DFT results

## BN in Fmm2
r2SCANh results
computed bandgap energy: 4.69 eV
measured: BN (hexagonal (h-BN), P63/mmc): band gap 5.8 eV (reflection)

## β-Ga2O3 in C2/m
WC results
mean atomic volume: 10.7 A^3/atom
measured: volume 10.44 Å³/atom (273 K, diffraction)